We ran r²SCAN on LaAl2Ge2 in P-3m1 and found that its mean atomic volume is 22.5 Å^3/atom. Measurements on it find a volume of 22.43 Å³/atom (diffraction).
We ran r²SCAN on Ba2ScO3F in I4mm and found that its hydrostatic charge constant (dh) is 5.3 pC/N, its minimum principal piezoelectric strain coefficient for a field along the polar axis is -3.0 pC/N, its highest piezoelectric charge constant in shear is 10.4 pC/N and its maximum thickness-shear electromechanical coupling coefficient k² is 3.4 %.
We ran r²SCAN on LiLuPd2 in P4/mmm and found that its mean atomic volume is 16.7 Å^3/atom.
When K6MgO4 in P63mc is calculated with derived from HSE06 and from r2SCAN's bands fitted to HSE06's (with spin-orbit coupling), the bandgap calculated with spin–orbit coupling (SOC) is 3.15 eV.
When alpha-NaAsF6 is calculated with r²SCAN, the mean atomic volume is 13.5 Å^3/atom.
When CaNiZnSi2 in I4mm is calculated with r²SCAN, the mean atomic volume is 16.4 Å^3/atom.
We ran r²SCAN on β′-NbRu and found that its mean atomic volume is 15.8 Å^3/atom. In the lab, it shows a volume of 15.88 Å³/atom (diffraction).
When NiMn2F6 in R3 is calculated with PBE+U, the ρ_calc is 3.63 g cm⁻³.